{"compound": "rhombohedral BeCd2Zn2Te5", "space_group": "R3m, #160", "method": "r²SCAN", "remark": "doubtful: two programs disagree under PBEsol", "lattice constant c [Å]": 54.30}
{"compound": "TaAu", "space_group": "P4/nmm", "system": "+2.4% uniaxial strain along [100]", "method": "r²SCAN", "lattice constant c [Å]": 8.418, "mass density [g cm⁻³]": 17.70, "avg. NN distance r_NN [Å]": 2.860, "minimum first-shell coordination distance d_min of Au [Å]": 2.860, "longest Au bond length in the first coordination shell [Å]": 2.996, "average transverse strain [%]": -0.823}
{"compound": "trigonal Ba3SrNb2O9", "space_group": "P-3m1, #164", "system": "-3% biaxial strain in the (10-10) plane", "method": "HSE06", "lattice constant c [Å]": 7.461, "mass density [g cm⁻³]": 6.099, "avg. NN distance r_NN [Å]": 2.149, "minimum first-shell coordination distance d_min of O [Å]": 1.872, "longest O bond length in the first coordination shell [Å]": 2.146, "relative change in the (10-10) interplanar spacing [%]": 2.350}
{"compound": "rhombohedral KTlI2", "space_group": "R3m, #160", "system": "+3% uniaxial strain along [11-20]", "method": "r²SCAN", "lattice constant c [Å]": 25.88, "mass density [g cm⁻³]": 4.585, "avg. NN distance r_NN [Å]": 3.539, "minimum first-shell coordination distance d_min of Tl [Å]": 3.526, "longest Tl bond length in the first coordination shell [Å]": 3.554, "average transverse strain [%]": -1.060}
{"compound": "rhombohedral Ga5N3As2", "space_group": "R3m, #160", "system": "-1% biaxial strain in the (10-10) plane", "method": "r²SCAN", "lattice constant c [Å]": 43.33, "mass density [g cm⁻³]": 5.882, "avg. NN distance r_NN [Å]": 2.058, "minimum first-shell coordination distance d_min of N [Å]": 1.921, "longest N bond length in the first coordination shell [Å]": 2.107, "relative change in the (10-10) interplanar spacing [%]": 0.676}
{"compound": "rhombohedral K2PbSeSO8", "space_group": "R3m, #160", "method": "HSE06", "remark": "doubtful: two programs disagree under PBEsol", "lattice constant c [Å]": 21.17}
{"compound": "rhombohedral PbIrF6", "space_group": "R-3, #148", "method": "PBEsol", "lattice constant c [Å]": 15.31, "mass density [g cm⁻³]": 6.553, "avg. NN distance r_NN [Å]": 2.005}
{"compound": "tetragonal LaCu2BiO2Se2", "space_group": "P4mm, #99", "system": "+0.5% biaxial strain in the (100) plane", "method": "HSE06", "lattice constant c [Å]": 8.961, "mass density [g cm⁻³]": 7.711, "avg. NN distance r_NN [Å]": 2.415, "minimum first-shell coordination distance d_min of O [Å]": 2.300, "longest O bond length in the first coordination shell [Å]": 2.398, "relative change in the (100) interplanar spacing [%]": -0.325}
{"compound": "rhombohedral BaAlGaB2O7", "space_group": "R3, #146", "system": "+2.4% uniaxial strain along [11-20]", "method": "r²SCAN", "lattice constant c [Å]": 24.62, "mass density [g cm⁻³]": 3.339, "avg. NN distance r_NN [Å]": 1.566, "minimum first-shell coordination distance d_min of Ga [Å]": 1.749, "longest Ga bond length in the first coordination shell [Å]": 1.875, "average transverse strain [%]": -1.181}
{"compound": "trigonal Al2TaC3", "space_group": "P-3m1, #164", "system": "+2% biaxial strain in the (10-10) plane", "method": "PBEsol", "lattice constant c [Å]": 7.646, "mass density [g cm⁻³]": 7.176, "avg. NN distance r_NN [Å]": 2.156, "minimum first-shell coordination distance d_min of Al [Å]": 2.143, "longest Al bond length in the first coordination shell [Å]": 2.235, "relative change in the (10-10) interplanar spacing [%]": -1.269}
{"compound": "tetragonal Al2B3N5", "space_group": "I-4m2, #119", "system": "+1% biaxial strain in the (100) plane", "method": "HSE06", "lattice constant c [Å]": 20.25, "mass density [g cm⁻³]": 3.412, "avg. NN distance r_NN [Å]": 1.683, "minimum first-shell coordination distance d_min of Al [Å]": 1.823, "longest Al bond length in the first coordination shell [Å]": 1.839, "relative change in the (100) interplanar spacing [%]": -0.303}
{"compound": "Ti8Mo2NiPt", "space_group": "I4/mmm", "system": "-0.75% biaxial strain in the (100) plane", "method": "PBEsol", "lattice constant c [Å]": 18.68, "mass density [g cm⁻³]": 7.560, "avg. NN distance r_NN [Å]": 2.649, "minimum first-shell coordination distance d_min of Ti [Å]": 2.645, "longest Ti bond length in the first coordination shell [Å]": 3.187, "relative change in the (100) interplanar spacing [%]": 0.853}
{"compound": "rhombohedral NaIrF6", "space_group": "R-3, #148", "system": "+3% uniaxial strain along [1-100]", "method": "r²SCAN", "remark": "doubtful: two programs disagree under PBEsol", "lattice constant c [Å]": 14.75, "average transverse strain [%]": -0.349, "experiment": "unstrained NaIrF6 (R-3): a = 5.37, c = 14.7 Å (powder XRD)"}
{"compound": "HP3-SiS2", "system": "-0.8% biaxial strain in the (100) plane", "method": "r²SCAN", "lattice constant c [Å]": 8.625, "mass density [g cm⁻³]": 2.320, "avg. NN distance r_NN [Å]": 2.133, "minimum first-shell coordination distance d_min of Si [Å]": 2.132, "longest Si bond length in the first coordination shell [Å]": 2.135, "relative change in the (100) interplanar spacing [%]": 0.381, "experiment": "unstrained SiS2 (I-42d): a = 5.42, c = 8.718 Å (X-ray diffraction); unstrained SiS2 (orthorhombic, Ibam): density = 2.02 g/cm³"}
{"compound": "tetragonal Cd2SiS4", "space_group": "I-42m, #121", "system": "+3% uniaxial strain along [100]", "method": "r²SCAN", "lattice constant c [Å]": 9.509, "mass density [g cm⁻³]": 3.619, "avg. NN distance r_NN [Å]": 2.250, "minimum first-shell coordination distance d_min of Si [Å]": 2.130, "longest Si bond length in the first coordination shell [Å]": 2.130, "average transverse strain [%]": -1.041}
{"compound": "BeZn4S3Te2", "space_group": "R3m", "system": "+2% biaxial strain in the (10-10) plane", "method": "HSE06", "lattice constant c [Å]": 49.93, "mass density [g cm⁻³]": 4.525, "avg. NN distance r_NN [Å]": 2.399, "minimum first-shell coordination distance d_min of Zn [Å]": 2.352, "longest Zn bond length in the first coordination shell [Å]": 2.649, "relative change in the (10-10) interplanar spacing [%]": -1.536}
{"compound": "tetragonal Sb4AlNAs4", "space_group": "I-4, #82", "system": "+1% uniaxial strain along [110]", "method": "r²SCAN", "lattice constant c [Å]": 7.253, "mass density [g cm⁻³]": 5.486, "avg. NN distance r_NN [Å]": 2.350, "minimum first-shell coordination distance d_min of As [Å]": 2.452, "longest As bond length in the first coordination shell [Å]": 2.685, "average transverse strain [%]": -0.267}
{"compound": "BaIr", "space_group": "R-3m", "system": "at 2 GPa", "method": "r²SCAN", "remark": "doubtful: the run may have ended in a false, metastable or unconverged electronic or spin state", "lattice constant c [Å]": 24.47, "mass density [g cm⁻³]": 8.192}
{"compound": "wurtzite InP", "space_group": "P63mc", "system": "-4.5% biaxial strain in the (10-10) plane", "method": "r²SCAN", "lattice constant c [Å]": 6.535, "mass density [g cm⁻³]": 4.978, "avg. NN distance r_NN [Å]": 2.500, "minimum first-shell coordination distance d_min of In [Å]": 2.500, "longest In bond length in the first coordination shell [Å]": 2.538, "relative change in the (10-10) interplanar spacing [%]": 3.583, "experiment": "InP (P63mc): a = 4.142, c = 6.801 Å (nanostructure, X-ray diffraction); unstrained InP (cubic -43m, F-43m): density = 4787 kg/m³, or 4.787 g/cm³"}
{"compound": "CuHg2BS4", "space_group": "I-4", "system": "-0.75% uniaxial strain along [100]", "method": "r²SCAN", "lattice constant c [Å]": 10.22, "mass density [g cm⁻³]": 6.529, "avg. NN distance r_NN [Å]": 2.145, "minimum first-shell coordination distance d_min of S [Å]": 1.942, "longest S bond length in the first coordination shell [Å]": 1.943, "average transverse strain [%]": 0.304}
{"compound": "rhombohedral HgInPTe", "space_group": "R3m, #160", "system": "-1.5% biaxial strain in the (10-10) plane", "method": "r²SCAN", "lattice constant c [Å]": 21.75, "mass density [g cm⁻³]": 6.650, "avg. NN distance r_NN [Å]": 2.585, "minimum first-shell coordination distance d_min of P [Å]": 2.469, "longest P bond length in the first coordination shell [Å]": 2.613, "relative change in the (10-10) interplanar spacing [%]": 1.367}
{"compound": "monoclinic CuBi2MnO6", "space_group": "C2/m, #12", "method": "r²SCAN", "remark": "not the ground state; doubtful: two programs disagree under PBEsol", "lattice constant c [Å]": 5.086}
{"compound": "macedonite (PbTiO3)", "method": "r²SCAN", "remark": "doubtful: two programs disagree under PBEsol", "lattice constant c [Å]": 4.486, "minimum first-shell coordination distance d_min of O [Å]": 1.741, "experiment": "a = 3.904, c = 4.15 Å (tetragonal perovskite, 298 K)"}
{"compound": "trigonal Ga2NP", "space_group": "P3m1, #156", "system": "-1.2% biaxial strain in the (10-10) plane", "method": "PBEsol", "lattice constant c [Å]": 5.772, "mass density [g cm⁻³]": 5.003, "avg. NN distance r_NN [Å]": 2.051, "minimum first-shell coordination distance d_min of Ga [Å]": 1.944, "longest Ga bond length in the first coordination shell [Å]": 2.332, "relative change in the (10-10) interplanar spacing [%]": 1.000}